{"formula": "tetragonal Na2HgSiS4", "sg": "I-42m, no. 121", "case": "-3% strain applied along the [110] axis", "xc": "DFT (PBEsol)", "theoretical band gap [eV]": 1.3}
{"formula": "trigonal Ir7Rh2", "sg": "P-31m, no. 162", "xc": "AM05", "theoretical band gap [eV]": 0.0}
{"formula": "monoclinic vanadium tetraphosphide", "sg": "C2/m, no. 12", "xc": "rSCAN", "theoretical band gap [eV]": 0.0}
{"formula": "NbCo2Cu", "sg": "Fm-3m", "case": "+1.5% biaxial strain in the (001) plane", "xc": "PET-OMAD-S (machine-learned potential)", "remark": "without LO-TO splitting", "highest zone-center phonon frequency [cm⁻¹]": 238}
{"formula": "D1a WNi4", "case": "+2% strain applied along the [100] axis", "xc": "hybrid DFT (HSE06)", "volume [Å³ per atom]": 11, "experiment": "unstrained WNi4 (I4/m): volume 11.67 Å³/atom (diffraction)"}
{"formula": "orthorhombic barium hexafluorotitanate", "sg": "Cmme, no. 67", "xc": "DFT (PBEsol)", "remark": "doubtful", "hole mass (harmonic mean over directions) [m_e]": 2.906}
{"formula": "cubic SrLaCuIn", "sg": "F-43m, no. 216", "case": "constrained to the SrLaAuIn lattice", "xc": "hybrid DFT (HSE06)", "density of states within about 0.2 eV of the Fermi level [states/eV per atom]": 0.663, "mean Fermi velocity [10⁵ m/s]": 4.325}
{"formula": "orthorhombic BaEuRu2Ir2Ge4", "sg": "C222, no. 21", "xc": "DFT (PBEsol)", "energy of mixing from BaRuIrGe2 and EuRuIrGe2 in the I-4m2 structure [meV/atom]": 24.07, "Poisson's ratio (Hill average)": 0.239, "longitudinal speed of sound in a polycrystal [km/s]": 4.306, "transverse speed of sound in a polycrystal [km/s]": 2.520, "elastic Debye temperature [K]": 312.3}